tetragonal La$_2$W$_4$Pb$_2$SiGeC$_2$ in I4mm, tetragonal was studied in MACE-MPA-0 (machine-learned potential), where its Θ$_D$ (elastic) equals 302.6 K. Within r2SCAN meta-GGA, cubic Mg$_3$Ca in Pm$\bar{3}$m, cubic (remark: doubtful) is found to have an average electron speed at the Fermi level of 7.988 10⁵ m/s. Within DFT (PBEsol), orthorhombic Sc$_4$As$_3$S in Cmmm, orthorhombic (+2% (001) biaxial strain, out-of-plane dimension fixed) is found to have a near-Fermi-level density of states (DOS, window half-width ≈ 0.2 eV) of 0.245 states/eV per atom, an energy difference ΔE with respect to the unstrained lattice of 10.55 meV per atom and an average of the two in-plane principal stresses (tension taken as positive) of 4.206 GPa. cubic Mn$_2$CoGe in F$\bar{4}$3m, cubic (applied [110]–[001] shear of +4.5%) was studied in r2SCAN meta-GGA (remark: doubtful: the run may have ended in a false, metastable or unconverged electronic or spin state), where its magnetic moment equals 2.22 μ_B/atom. Experiment gives unstrained Mn2CoGe (F-43m) a saturation moment per atom of 0.7475 μB (polycrystal, 5 K, SQUID). tetragonal Zn$_2$GeSiAs$_4$ in I$\bar{4}$2m, tetragonal was studied in PET-OMat-S (machine-learned potential), where its average volume per atom equals 22.9 Å³/atom. Within r2SCAN meta-GGA, tetragonal MgCoGe in P4/nmm, tetragonal (remark: without LO-TO splitting) is found to have a maximum zone-center phonon frequency (no LO-TO splitting) of 300 cm^-1. Within r2SCAN meta-GGA, TiO$_2$-II in Pbcn, orthorhombic (applied [001]–[100] shear of +5.4%) (remark: without LO-TO splitting) is found to have a maximum zone-center phonon frequency (no LO-TO splitting) of 822 cm^-1. When unstrained TiO2 (rutile, P42/mnm) is measured, the highest zone-centre phonon is 24.78 THz, or 826.6 cm⁻¹ (B2g mode, Raman scattering). Zn3AlO4 in I-42m was studied in DFT (PBEsol), where its ρ$_{ph}$(300 K) in the ab plane equals 27.18 μΩ cm, its ρ$_{ph}$(300 K) along c equals 28.28 μΩ cm, its electron-phonon coupling constant λ equals 0.377 and its electronic mean free path ℓ at room temperature equals 9.714 nm. tetragonal PtSiP$_2$ in P$\bar{4}$m2, tetragonal was studied in DFT (PBEsol), where its directionally averaged resistivity–mean free path product equals 19.96 10⁻¹⁶ Ω m², its ρλ perpendicular to the c-axis equals 17.49 10⁻¹⁶ Ω m², its ρλ along the c-axis equals 27.85 10⁻¹⁶ Ω m², its Poisson's ratio from the Hill-averaged bulk and shear moduli equals 0.356, its polycrystalline longitudinal sound velocity equals 5.199 km/s and its S-wave velocity of the polycrystalline material equals 2.460 km/s. Within DFT (PBEsol), orthorhombic Li$_2$O in Pnma, orthorhombic (biaxial ε$_∥$ = -1.2%, (001) plane) is found to have a min. optical phonon freq. at Γ (imag. as negative) of 156.6 cm^-1, an average electronic part of the relative permittivity of 3.091 and an orientationally averaged refractive index in the long-wavelength limit of 1.758. Experiment gives unstrained Li2O (Fm-3m) an electronic permittivity of 2.68 (infrared reflectivity) and a refractive index of 1.644 (at 589 nm, handbook value). Within vdW-DF3-opt1, AgSn4 in I4/mmm is found to have an average volume per atom of 25.0 Å³/atom. monoclinic Sc$_5$Ir in C2/m, monoclinic was studied in DFT (PBEsol) (remark: without LO-TO splitting), where its maximum zone-center phonon frequency (no LO-TO splitting) equals 264 cm^-1. Within r²SCAN+rVV10, SnPtS4 in P3m1 (2 + 2 superlattice) (remark: doubtful: it includes the strain energy of another functional's geometry) is found to have an E$_{form}$ of -0.54 eV/atom. Within PET-OMat-S (machine-learned potential), tetragonal GaGe$_2$Bi in I$\bar{4}$2d, tetragonal is found to have a K$_0$ of 41 GPa. Within MACE-MPA-0 (machine-learned potential), tetragonal BaCu$_2$Si$_2$N in I4/mmm, tetragonal is found to have an elastic tensor component C$_{44}$ of 43.03 GPa, a Poisson's ratio from the Hill-averaged bulk and shear moduli of 0.279, a polycrystalline longitudinal sound velocity of 5.021 km/s, a S-wave velocity of the polycrystalline material of 2.780 km/s and a Θ$_D$ (elastic) of 357.9 K. Within PET-OMAD-S (machine-learned potential), Mg2SnTe3 in Immm is found to have an E$_{form}$ of -0.64 eV/atom. Within HSE06 hybrid DFT, orthorhombic BaZrSe$_3$ in Cmmm, orthorhombic is found to have a calculated energy band gap of 0.90 eV. monoclinic Al$_3$Bi$_2$SbO$_6$ in C2/m, monoclinic was studied in DFT (PBEsol), where its K$_0$ equals 148 GPa. Within DFT-LDA, cubic Ba$_2$AlTaO$_6$ in Fm$\bar{3}$m, cubic is found to have an average volume per atom of 12.2 Å³/atom. orthorhombic In$_2$Al$_2$As$_3$Sb in Amm2, orthorhombic was studied in PET-OMAD-S (machine-learned potential), where its polycrystalline shear modulus in the Voigt-Reuss-Hill approximation equals 26.48 GPa, its E$_{Hill}$ equals 68.46 GPa, its Poisson's ratio from the Hill-averaged bulk and shear moduli equals 0.292, its Vickers hardness predicted by an empirical model equals 3.999 GPa, its polycrystalline longitudinal sound velocity equals 4.311 km/s and its S-wave velocity of the polycrystalline material equals 2.334 km/s. Within DFT (PBEsol), trigonal BaAg$_2$Se$_2$ in P$\bar{3}$m1, trigonal (using the SrAg$_2$Se$_2$ cell parameters) is found to have a calculated energy band gap of 0.67 eV. monoclinic KRbSiF$_2$Cl$_4$ in Cm, monoclinic was studied in r2SCAN meta-GGA, where its average electronic part of the relative permittivity equals 2.351 and its orientationally averaged refractive index in the long-wavelength limit equals 1.533. Within DFT-LDA, In2AlGaAs2Sb2 in Pm (+1.5% biaxial strain in the (001) plane) is found to have an energy difference ΔE with respect to the unstrained lattice of 3.817 meV per atom and an average of the two in-plane principal stresses (tension taken as positive) of 1.546 GPa. Within HISS, Li3CeBi2 in P-3m1, no. 164 ((10-10) biaxial strain, ε = +0.75%) is found to have a calculated energy band gap of 0.42 eV.